Calculated properties

HSE06+D3(BJ) predicts that Se (R-3m) has a computed bandgap energy of 0.0 eV. Measurements on Se (grey selenium) find a band gap of 1.8 eV (300 K).

N12 gives Lu2ScAlO6 (C2/m) (+1.5% uniaxial strain along [010]) a hole effective mass (harmonic mean over directions) of 1.299 m_e.

HSE06+BSE gives GeH3Cl (Cmc21) a binding energy Eb of the lowest-energy direct exciton of 1.543 eV, a lowest bright exciton energy of 4.736 eV and a refractive index at 589 nm including excitonic effects of 1.788.

r2SCAN+D3(BJ) gives C4H4Cl2HgN2O (P21/c) (at 4.5 GPa) a volume per atom of 11 Å³/atom. Experimentally, C4H4Cl2HgN2O (P21/c) at ambient pressure has a volume of 13.60 Å³/atom (295 K, diffraction).